{"formula": "Mg5CdPt4Au2", "sg": "No. 139", "case": "at 5 GPa", "xc": "MACE-MPA-0 (machine-learned potential)", "remark": "without LO-TO splitting", "top optical phonon [cm⁻¹]": 311}
{"formula": "WC-type zirconium monosulfide", "xc": "PET-OMAD-S (machine-learned potential)", "remark": "without LO-TO splitting", "top optical phonon [cm⁻¹]": 329}
{"formula": "SnS2 (tin(IV) sulfide)", "sg": "No. 166", "case": "+4.5% uniaxial strain along [1-100]", "xc": "HSE06+D3(BJ)", "remark": "without LO-TO splitting", "top optical phonon [cm⁻¹]": 365, "lab value": "unstrained SnS2 (P-3m1): highest zone-centre phonon 339 cm⁻¹ (single crystal, room-temperature far-infrared reflectivity)"}
{"formula": "Y2Zn6Sn", "sg": "No. 164", "xc": "PET-MAD-S 1.6 (machine-learned potential)", "remark": "without LO-TO splitting", "top optical phonon [cm⁻¹]": 208}
{"formula": "cubic perovskite lead titanium oxide", "xc": "vdW-DF3-opt1", "remark": "without LO-TO splitting", "top optical phonon [cm⁻¹]": 490, "lab value": "PbTiO3 (tetragonal, P4mm): highest zone-centre phonon 794 cm⁻¹ (single crystal, A1(LO3) mode, Raman)"}
{"formula": "BaHfBi2", "sg": "No. 166", "case": "+2% biaxial strain in the (0001) plane", "xc": "PET-OMat-S (machine-learned potential)", "remark": "without LO-TO splitting", "top optical phonon [cm⁻¹]": 117}
{"formula": "Ba2SrCaSe4", "sg": "No. 10", "xc": "SevenNet-l3i5 (machine-learned potential)", "remark": "without LO-TO splitting", "top optical phonon [cm⁻¹]": 161}
{"formula": "SrCa2SiCl2", "sg": "No. 71", "case": "on the lattice of SrPb2SiCl2", "xc": "r²SCAN+rVV10", "remark": "without LO-TO splitting", "top optical phonon [cm⁻¹]": 294}
{"formula": "Mg2PN3", "sg": "Cmc21", "case": "+1% biaxial strain in the (100) plane", "xc": "PBEsol", "remark": "without LO-TO splitting", "top optical phonon [cm⁻¹]": 979}
{"formula": "LiIn2SbTe2", "sg": "I-4m2", "xc": "PBEsol", "remark": "without LO-TO splitting", "top optical phonon [cm⁻¹]": 334}
{"formula": "MgCd3S4", "sg": "No. 115", "xc": "PBEsol", "remark": "without LO-TO splitting", "top optical phonon [cm⁻¹]": 354}
{"formula": "YPdP", "sg": "No. 194", "case": "+1% biaxial strain in the (0001) plane", "xc": "HSE06", "remark": "without LO-TO splitting", "top optical phonon [cm⁻¹]": 290}
{"formula": "K2LiAgThO4", "sg": "No. 8", "xc": "PBEsol", "remark": "without LO-TO splitting", "top optical phonon [cm⁻¹]": 617}
{"formula": "Cd3Mg3S4Te2", "sg": "No. 156", "xc": "PET-OMat-S (machine-learned potential)", "remark": "without LO-TO splitting", "top optical phonon [cm⁻¹]": 368}
{"formula": "In3Al2P3Sb2", "sg": "No. 160", "case": "+1.5% shear strain between [11-20] and [0001]", "xc": "PBEsol", "remark": "without LO-TO splitting", "top optical phonon [cm⁻¹]": 421}
{"formula": "TiSSe", "sg": "No. 31", "xc": "r²SCAN+rVV10", "remark": "without LO-TO splitting", "top optical phonon [cm⁻¹]": 371}
{"formula": "Hf3Bi2", "sg": "R-3m", "xc": "PET-OMat-S (machine-learned potential)", "remark": "without LO-TO splitting", "top optical phonon [cm⁻¹]": 153}
{"formula": "Cd5ZnSeS3Te2", "sg": "No. 8", "xc": "Stillinger-Weber (force field)", "remark": "without LO-TO splitting", "top optical phonon [cm⁻¹]": 404}
{"formula": "tetragonal molybdenum dioxide", "xc": "PBEsol", "remark": "without LO-TO splitting", "top optical phonon [cm⁻¹]": 618, "lab value": "MoO2 (monoclinic, P21/c): highest zone-centre phonon 740 cm⁻¹ (film, Raman spectroscopy)"}
{"formula": "Ge3Si2C", "sg": "No. 156", "case": "+1% biaxial strain in the (10-10) plane", "xc": "LDA", "remark": "without LO-TO splitting", "top optical phonon [cm⁻¹]": 748}
{"formula": "weberite-type La3TaO7", "sg": "No. 63", "case": "-2% uniaxial strain along [010]", "xc": "PBEsol", "remark": "without LO-TO splitting", "top optical phonon [cm⁻¹]": 835}
{"formula": "BaScSe2", "sg": "No. 166", "xc": "vdW-DF3-opt2", "remark": "without LO-TO splitting", "top optical phonon [cm⁻¹]": 221}
{"formula": "BaIrNiGa", "sg": "R3m", "xc": "MACE-MPA-0 (machine-learned potential)", "remark": "without LO-TO splitting", "top optical phonon [cm⁻¹]": 203}
{"formula": "LaAg", "sg": "No. 221", "case": "on the lattice of LaIn", "xc": "MACE-MPA-0 (machine-learned potential)", "remark": "without LO-TO splitting", "top optical phonon [cm⁻¹]": 72}